- NaY2Zn8In in Pmm2, +0.8% uniaxial strain along [001]: CHGNet 0.3.0 (machine-learned potential) volume per atom 19.5 Å³ per atom
- Ag3Bi2SbTe6 in P-3m1: r²SCAN volume per atom 29.2 Å³ per atom
- HfZr2Ti3N6 in Cm, -1.5% biaxial strain in the (001) plane: MACE-MPA-0 (machine-learned potential) volume per atom 10.6 Å³ per atom
- TaVN2 in Cm: r²SCAN volume per atom 11.8 Å³ per atom
- GaAl2As3 in P3m1: GGA-PBE volume per atom 23.6 Å³ per atom
- marcasite-type nickel diantimonide, -0.5% biaxial strain in the (010) plane: DFT-LDA volume per atom 20.2 Å³ per atom [experiment: unstrained NiSb2 (Pnnm): volume 19.00 Å³/atom (diffraction)]
- Li2VSe2 in Fmm2: GGA-PBEsol volume per atom 20.2 Å³ per atom
- Sr2ZrSnO6 in I4/m: MACE-MPA-0 (machine-learned potential) volume per atom 14.0 Å³ per atom